Crystal, Symmetry, Case, experimental value, Functional, Remark, Result
W₂MoSi₆, "C222, orthorhombic", -, -, rev-vdW-DF2, -, heat of formation -0.31 eV per atom
NbMoS₂Se₂, "P3m1, trigonal", -, -, GFN1-xTB (tight binding), -, volume per atom 17.9 Å3/atom
antiperovskite Ni₃ZnN, -, -, -, r²SCAN, doubtful: it includes the strain energy of another functional's geometry, heat of formation -0.19 eV per atom
Tl2In2IClBr2, P4mm, -, -, PET-OMAD-S (machine-learned potential), -, heat of formation -0.74 eV per atom
Cd₅Ge₃O₈, "Cm, monoclinic", -, -, vdW-DF-C09, doubtful: it includes the strain energy of another functional's geometry, heat of formation -1.01 eV per atom
ZrWMo₂N₄, "P2/m, monoclinic", biaxially strained by -1% in the (010) plane, -, PBEsol, -, a-axis lattice constant 4.926 Å; b-axis length 2.920 Å; cell parameter along the c axis 5.685 Å; calculated density 10.62 g/cm^3; average nearest-neighbor distance 2.159 Å; smallest first-neighbour distance of nitrogen 2.123 Å
CsCu₂Br₃, "Cmcm, orthorhombic", uniaxial strain ε = -1% along [010], -, r²SCAN, -, maximum first-shell Cs–neighbour separation r_max 3.841 Å; average lateral strain 0.271 %
Li3N, P6/mmm, +1% biaxial strain in the (0001) plane, -, r²SCAN, -, E(ε) − E(0) 1.075 meV atom⁻¹; average in-plane stress (σxx + σyy)/2 (tensile > 0) 1.547 GPa
HfSnS₄, -, freestanding sheet, -, PW91, -, conduction band minimum below the vacuum level 6.32 eV
HfTiAs₂Br₂, -, "freestanding sheet, +2% in-plane biaxial strain", -, PBE+U, doubtful, VBM depth below vacuum 5.23 eV
GeSb₂Te₄, "R3m, rhombohedral", -, "GeSb2Te4 (layered tetradymite-like, R-3m): formation enthalpy = -79.14 kJ/mol (298 K, silver-saturated, extrapolated from 455-505 K, EMF of galvanic cells)", MACE-MPA-0 (machine-learned potential), doubtful: it includes the strain energy of another functional's geometry, heat of formation -0.14 eV per atom
In₈Te₂Se₃S₃, "Pm, monoclinic", "(001) biaxial strain, ε∥ = +1.5%, ε⊥ = 0", -, PBE+D3(BJ), -, E(ε) − E(0) 2.654 meV atom⁻¹; average in-plane stress (σxx + σyy)/2 (tensile > 0) 1.201 GPa
Al₂CoCu, "P4/mmm, tetragonal", uniaxial strain ε = +2.4% along [110], -, PBE, -, density of states within about 0.2 eV of the Fermi energy 0.532 states/eV per atom; average Fermi velocity 4.184 10⁵ m/s
TiCrN₂, "P3̄m1, trigonal", -, -, r²SCAN, -, calculated electronic band gap 0.00 eV
W₂MoSe₉, "Cmmm, orthorhombic", -, -, PET-OMAD-S (machine-learned potential), without LO-TO splitting, ω_max(Γ) 264 1/cm
α-Mg, -, -, volume = 23.24 Å³/atom (diffraction), rVV10, -, volume per atom 22.4 Å3/atom